CuAu-ordered Ga0.5Al0.5N [P-4m2], strained +1.12% in shear between [100] and [001]; HSE06; computed band gap: 4.2 eV
orthorhombic Zn4MgS4Se [Imm2]; r²SCAN+rVV10 (remark: doubtful: it includes the strain energy of another functional's geometry); energy of formation: -1.1 eV/atom
rhombohedral Ga4HgP4Se [R3m], (0001)-plane biaxial strain: +1.5%; MS0; mean in-plane stress, positive in tension: 2.513 GPa
ZrCuGe [P4/nmm]; PBEsol; energy of formation: -0.7 eV/atom
monoclinic sulfur(IV) oxide [P2_1]; rVV10; lowest optical phonon at the zone centre (negative if imaginary): 64.18 cm⁻¹
ZnP2 [I4122]; LDA; hole mass (harmonic mean over directions): 0.248 m_e; vs measured: ZnP2 (P21/c): hole mass = 4.27 m_e (along a, exciton reflectivity and transmission spectra)
bcc vanadium metal, +0.75% uniaxial deformation along [111]; LDA; computed band gap: 0.0 eV; vs measured: unstrained V (Im-3m): band gap = 0 eV (a metal, no gap)
ZnTaVO6 [P1]; PBEsol (remark: doubtful); mean electron mass: 4.75 m_e